half-Heusler MgAuSn
functional: PET-OMat-S (machine-learned potential)
volume: 23 Å³/atom
measured: volume 21.95 Å³/atom (diffraction)

tungsten molybdenum selenide (WMoSe4) (P-6m2), (0001) in-plane biaxial strain of +2.4%
functional: GFN1-xTB (tight binding)
remark: without LO-TO splitting
highest zone-center phonon: 294 cm-1

hafnium zirconium oxide (HfZrO4) (Pc)
functional: DFT (PBEsol)
calculated band gap: 4.0 eV

Fe2PtNi9 intermetallic (P4/mmm)
functional: DFT (PBEsol)
density of states within about 0.4 eV of the Fermi level: 1.073 states/eV per atom
spin polarisation near the Fermi level: -50.58 %
largest spin moment on one atom: 2.804 μB

ScAlB2N4 (P-6m2)
functional: rev-vdW-DF2
volume: 11 Å³/atom

CO2 (P3221)
functional: DFT (PBE)
volume: 7 Å³/atom
measured: CO2 (Pa-3): volume 14.82 Å³/atom (150 K, diffraction)

TaNbCN (P63mc)
functional: PET-OMat-S (machine-learned potential)
remark: without LO-TO splitting
highest zone-center phonon: 711 cm-1

GeSi3 (P3m1), (0001) in-plane biaxial strain of -2.4%
functional: DFT (PBE)
lowest optical phonon at the zone centre (negative if imaginary): 86.93 cm⁻¹

Ga4AlAs3Sb2 (Cm)
functional: DFT (PBE)
shortest distance from Al to its first shell of neighbours: 2.496 Å
longest distance from Al to its first shell of neighbours: 2.683 Å

tin silicide (SnSi7) (R3)
functional: RPBE
lowest optical phonon at the zone centre (negative if imaginary): 96.70 cm⁻¹

silver indium gallium oxide (Ag2InGaO4) (P2/m)
functional: RPBE
formation energy: -1.0 eV/atom

tin platinum sulfide (SnPtS4) (P3m1)
functional: GLLB-SC
hole mass (harmonic mean over directions): 1.042 m_e